Simulation summary

Na2H2ClF3 [#6] by MACE-MPA-0 (machine-learned potential) -> lowest zone-center optical phonon frequency (negative if imaginary) 52.60 cm^-1
ZrTi2N3 [#187] by HSE06 -> theoretical E_gap 0.0 eV
MgB2GeN4 [I-42m], -1.2% uniaxial strain along [100] by GGA-PBEsol -> strain energy Es 0.902 meV/atom, tension-positive uniaxial stress -2.813 GPa
FePt (iron platinum) [#129] by TM -> electronic DOS in a window of about ±0.2 eV centered on the Fermi energy 0.709 states/eV per atom, mean carrier speed at the Fermi energy 4.084 10⁵ m/s, spin polarization near the Fermi level -43.60 %, largest local magnetic moment (spin contribution) 2.883 Bohr magnetons [lab value: FePt (P4/mmm): ordered moment 2.8 μB (for Fe)]
ZnLaScCd [I-4m2], on the lattice of MgLaScCd by HSE06 (remark: without LO-TO splitting) -> maximum zone-center phonon frequency (no LO-TO splitting) 134 cm^-1
CaInBi2 [C2/m] by vdW-DF-cx -> electronic DOS in a window of about ±0.4 eV centered on the Fermi energy 0.445 states/eV per atom
IrPdSi2 [#26] by optB86b-vdW -> cell volume per atom 15 Å3/atom
BaLaS2 [#12] by GGA-PBEsol -> cell volume per atom 27 Å3/atom
ordered InSe0.75S0.25 [#160], -0.5% uniaxial strain along [11-20] by MACE-MPA-0+D3(BJ) (machine-learned potential) -> strain energy Es 0.138 meV/atom, tension-positive uniaxial stress -0.297 GPa
VW2N3 [#8], on the lattice of TaW2N3 by AM05 -> electronic DOS in a window of about ±0.2 eV centered on the Fermi energy 0.568 states/eV per atom
AuCuAl2O4 [#187], at 4 GPa by r²SCAN -> lowest zone-center optical phonon frequency (negative if imaginary) 68.89 cm^-1
Zr2VFe3 [#166], at 8 GPa by LDA (remark: doubtful: the result may owe much to the strain of another method's geometry) -> net magnetization 0.4 μB per atom
Si5Ge [#4] by GFN1-xTB (tight binding) -> alloy formation energy referenced to the P43212 phases of germanium and silicon -53.15 meV/atom
Ag2Al2Se2TeS [#1], at 6 GPa by r²SCAN -> unit-cell edge length a 5.743 Å, cell length b 6.062 Å, unit-cell parameter c 6.636 Å, theoretical density 5.377 g/cm³, average nearest-neighbour interatomic distance 2.364 Å, shortest S–neighbor distance in the first coordination shell 2.232 Å
double perovskite Ba2ScNbO6 [Fm-3m] by r²SCAN -> static εr 47 [lab value: Ba2ScNbO6 (phase not stated): static permittivity 35.7 (ceramic, microwave)]
ZrTiSe2Te2 [#156], -1% uniaxial strain along [11-20] by rVV10 -> electronic DOS in a window of about ±0.2 eV centered on the Fermi energy 0.364 states/eV per atom, strain energy Es 0.545 meV/atom, tension-positive uniaxial stress -0.691 GPa
GaAl4NAs4 [#44], at 6 GPa by r²SCAN -> lowest zone-center optical phonon frequency (negative if imaginary) 72.64 cm^-1
TaZrSi [#139] by r²SCAN -> theoretical E_gap 0.0 eV
TiMo3S6Te2 [P3m1], +3% biaxial strain in the (0001) plane, other dimensions held by HSE06+D3(BJ) -> theoretical E_gap 0.0 eV
In7PAs6 [#160], at 2 GPa by r2SCAN+D3(BJ)-ATM -> cell volume per atom 27 Å3/atom
AlB2N3 [Imm2], at 8 GPa by MN15 -> theoretical lowest direct band-gap energy E_dir 6.501 eV
BaC2 (barium dicarbide) [#12], on the lattice of CaC2 by DD-r2SCANH (remark: doubtful: a control may not isolate what it is meant to, or may not be quite as described) -> theoretical E_gap 2.8 eV
Ru5Al [#189], on the lattice of Cu5Al by r²SCAN -> ρ(300 K) 31 uOhm cm
HfScAu8Zn2 [#2], at 1.5 GPa by MACE-MPA-0 (machine-learned potential) (remark: without LO-TO splitting) -> maximum zone-center phonon frequency (no LO-TO splitting) 223 cm^-1
ZrSnO4 [#65] by PBEsol on HSE06 bands + SOC -> electron mobility averaged over all directions at room temperature 179.6 cm²/Vs
WPtCd [#129], +3% biaxial strain in the (001) plane, other dimensions held by HSE06 (remark: without LO-TO splitting) -> maximum zone-center phonon frequency (no LO-TO splitting) 209 cm^-1
Mo3WN2 [Pmm2] by r²SCAN -> theoretical E_gap 0.0 eV
Y2AgAuTe [#38] by MACE-MPA-0 (machine-learned potential) -> cell volume per atom 27 Å3/atom
InSn [P4/mmm] by r2SCAN+SOC -> theoretical E_gap 0.0 eV [lab value: InSn (phase not stated): band gap 0 eV (a metal, no gap)]
Lu2OSeF2 [#166], +2% biaxial strain in the (11-20) plane by r²SCAN -> lowest zone-center optical phonon frequency (negative if imaginary) 47.38 cm^-1, mean electronic dielectric constant ε∞ 4.622, direction-averaged n(0) 2.150
Sc2Zr2O7 [#227] by MACE-MPA-0 (machine-learned potential) -> speed of sound (longitudinal, polycrystalline) 7.411 km s⁻¹, polycrystalline transverse sound velocity 3.931 km s⁻¹, θD from elastic constants 563.9 K
EuCuSF [#129] by HSE06 -> cell volume per atom 17 Å3/atom [lab value: volume 16.85 Å³/atom (diffraction)]